Calculated properties

Ti₂SSe₃ (#6) (-3% uniaxial strain along [100]) was studied in rVV10, where its DOS within ~0.2 eV of EF equals 0.295 states/eV per atom, its strain energy equals 2.780 meV/atom and its uniaxial tensile stress (negative in compression) equals -1.485 GPa.
Within r²SCAN+D3(BJ)-ATM, LaPO₄ (#88) (remark: without LO-TO splitting) is found to have an ω_max(Γ) of 1015 1/cm. Experimentally, LaPO4 (P21/c) has a highest zone-centre phonon of 1092 cm⁻¹ (powder, 295 K, infrared absorption).
CdHg₂ZnTe₄ (#115) was studied in DFT (LDA), where its bulk modulus B0 equals 48 GPa.
Within DFT (PBEsol), Y3MoO6 (R-3) is found to have a maximum atom-resolved spin moment of 1.625 μB.
Within M06-SX, PtNiTe₄ (#10) is found to have a calculated electronic band gap of 0.00 eV.
Within DFT (LDA), Cs₂MgI₄ (#139) is found to have a CBM effective mass of 0.40 m_e.
Within hybrid DFT (HSE06), RhPt₂Mg₃ (#123) is found to have an atomic volume of 15.1 Å^3/atom.
trigonal BaSi₂ (#164) (+1.5% biaxial strain in the (0001) plane) was studied in DFT (PBEsol), where its phonon resistivity ρph perpendicular to c at T = 300 K equals 25.28 micro-ohm cm, its 300 K lattice-scattering resistivity along c equals 51.50 micro-ohm cm, its electron-phonon interaction constant lambda equals 0.511 and its average distance an electron travels between collisions at 300 K equals 6.312 nm.
Within HISS, beta-NiMn (+4.5% uniaxial strain along [111]) is found to have a frequency of the lowest Γ-point optical mode (negative values denote imaginary frequencies) of 216.4 1/cm.
Sc2PtCuAl4 (Amm2) was studied in r²SCAN+SOC, where its DOS within ~0.2 eV of EF equals 0.276 states/eV per atom.
Within SevenNet-0+D3(BJ) (machine-learned potential), K₂Mg₂Si₂O₇ (#162) (remark: without LO-TO splitting) is found to have an ω_max(Γ) of 904 1/cm.
Within DD-r²SCANH, Hf2S4Br3Cl (P1) is found to have a calculated Eg^dir of 3.378 eV.
Ge₂STe (#8) (-1% biaxial strain in the (001) plane) was studied in DFT (PBEsol), where its atomic volume equals 22.5 Å^3/atom.
Ba₃La₄S₉ (#146) was studied in TASK (remark: doubtful), where its orientationally averaged effective hole mass (harmonic average) equals 1.236 m_e.
Ta₅Zn (#189) was studied in hybrid DFT (HSE06), where its heat of formation equals 0.23 eV atom⁻¹.
Within DFT (r2SCAN), Ag₂HgSiSe₄ (#121) (remark: without LO-TO splitting) is found to have an ω_max(Γ) of 404 1/cm.